Simulation summary

Sc<sub>2</sub>CoPt<sub>3</sub>Si<sub>4</sub> in P-4m2, As atom occupying a Si lattice site (As<sub>Si</sub>) (site 3 of 3), substituted fraction x = 1/16 by HISS => N(E) within ~0.4 eV of E<sub>F</sub> 0.294 states/eV per atom
Hf<sub>4</sub>TiSSe<sub>9</sub>, nanosheet by LDA => ionization potential (IP) 5.8 eV
AgAuCl<sub>4</sub>, nanosheet by GAM => ionization potential (IP) 7.0 eV
PbO in P6<sub>3</sub>mc, nanosheet, 2L by TASK => CBM effective mass 0.60 m_e
MgHgS2 in Pna21 by PET-OMat-S (machine-learned potential) => lowest optical phonon frequency at Γ (imaginary shown as negative) 27.48 cm^-1
PtAg<sub>2</sub>Cu<sub>4</sub> (11-20) in R3m, thickness t = 6.8 Å by HSE (remark: doubtful: it includes the strain energy of another functional's geometry) => surface energy 1.3 J m-2
Mg<sub>2</sub>Pb<sub>2</sub>Se<sub>3</sub>Te in P1 by PET-MAD-S 1.6 (machine-learned potential) (remark: without LO-TO splitting) => highest optical phonon frequency at Γ 243 cm^-1
Mg2Cd3Te5 in Imm2, (100) surface, 9.2 Å film by r²SCAN => computed direct band gap 2.349 eV; vs measured: Cd0.6Mg0.4Te (alloy, F-43m): band gap = 2.35 eV (film, 5 K)